Calculated properties

Calculations on Ge$_{14}$Si$_{15}$P$_{3}$ (P1) with DFT-r2SCAN yield a volume per atom of 21.0 Å3/atom.
Experiment gives BaTe (Fm-3m) a volume of 42.62 Å³/atom (diffraction). Calculations on BaTe (P63/mmc) with r²SCAN+rVV10 yield a volume per atom of 43.6 Å3/atom.
With DFT-r2SCAN, we obtain for TaVP (Pnma) a volume per atom of 13.8 Å3/atom.
Calculations on CoPtCu (Pmmn) with DFT-r2SCAN yield a volume per atom of 12.8 Å3/atom.
With DFT-r2SCAN, we obtain for HoAgSn (P6$_{3}$mc) a volume per atom of 23.4 Å3/atom.
With DFT-r2SCAN, we obtain for Sr2Ag2F7 (C2/m) a volume per atom of 20.7 Å3/atom.
In experiments on Mn2P2O7 (C2/m), the volume is 11.45 Å³/atom (diffraction). With r²SCAN+U, we obtain for dimanganese diphosphate (P2$_{1}$/c) a volume per atom of 11.4 Å3/atom.
With DFT-r2SCAN, we obtain for V$_{3}$MoFe$_{2}$ (P4/mmm) a volume per atom of 13.3 Å3/atom.
Calculations on Sr4Nb2O9 (P1) with DFT-r2SCAN yield a volume per atom of 14.4 Å3/atom.
Calculations on Mn$_{6}$FeSnN$_{2}$ (P4/mmm) with DFT-r2SCAN yield a volume per atom of 12.9 Å3/atom.
With DFT-r2SCAN, we obtain for YRh3Ge2 (P6/mmm) a volume per atom of 16.8 Å3/atom.
Calculations on Mg$_{2}$Au$_{2}$Al$_{3}$ (C2/m) with DFT-r2SCAN yield a volume per atom of 18.1 Å3/atom.
With r²SCAN+rVV10, we obtain for Ag2GaSe3 (Cc) a volume per atom of 24.8 Å3/atom.
With DFT-r2SCAN, we obtain for KTl2TmF6 (No. 14) a volume per atom of 19.2 Å3/atom.
Calculations on TlCdUCl$_{6}$ (P$\bar{3}$1c) with r²SCAN+U yield a volume per atom of 32.9 Å3/atom.
With DFT-r2SCAN, we obtain for MnCo$_{5}$Ga$_{2}$ (I4/mmm) a volume per atom of 11.6 Å3/atom.
With r²SCAN+rVV10, we obtain for C$_{16}$H$_{13}$BrN$_{2}$O$_{4}$S (P$\bar{1}$) a volume per atom of 10.2 Å3/atom.
With r²SCAN+rVV10, we obtain for K$_{3}$LiMg$_{2}$Cl$_{8}$ (P$\bar{3}$m1) a volume per atom of 26.7 Å3/atom.
With DFT-r2SCAN, we obtain for ZnRu$_{2}$O$_{6}$ (P321) a volume per atom of 10.2 Å3/atom.
With DFT-r2SCAN, we obtain for Na$_{2}$InPuF$_{8}$ (Pmmm) a volume per atom of 13.2 Å3/atom.
With DFT-r2SCAN, we obtain for BaRhInSn (R3m) a volume per atom of 28.4 Å3/atom.
With DFT-r2SCAN, we obtain for MnPd$_{9}$Pt$_{2}$ (P4/mmm) a volume per atom of 15.0 Å3/atom.
With DFT-r2SCAN, we obtain for VRhGa$_{2}$ (P4/mmm) a volume per atom of 14.1 Å3/atom.
Calculations on GaIrCl$_{6}$ (C2) with r²SCAN+rVV10 yield a volume per atom of 22.5 Å3/atom.
With r²SCAN+U, we obtain for Li$_{2}$CoSn$_{3}$O$_{8}$ (R$\bar{3}$m) a volume per atom of 12.0 Å3/atom.
Calculations on Y$_{2}$ScGe$_{2}$ (Immm) with DFT-r2SCAN yield a volume per atom of 23.2 Å3/atom.
Calculations on C$_{8}$H$_{14}$N$_{4}$OS (P$\bar{1}$) with r²SCAN+rVV10 yield a volume per atom of 8.9 Å3/atom.
With r²SCAN+rVV10, we obtain for FePd$_{2}$Se$_{6}$ (C2/m) a volume per atom of 21.3 Å3/atom.
With r²SCAN+U, we obtain for Nb$_{3}$Mo(PO$_{4}$)$_{6}$ (R3) a volume per atom of 14.3 Å3/atom.
With r²SCAN+rVV10, we obtain for C$_{14}$H$_{12}$Br$_{4}$Hg$_{2}$N$_{4}$ (P$\bar{1}$) a volume per atom of 13.0 Å3/atom.
With DFT-r2SCAN, we obtain for Mn$_{6}$NiRh$_{5}$ (Immm) a volume per atom of 13.6 Å3/atom.
With DFT-r2SCAN, we obtain for RbHg(OCN)3 (Pnma) a volume per atom of 17.5 Å3/atom.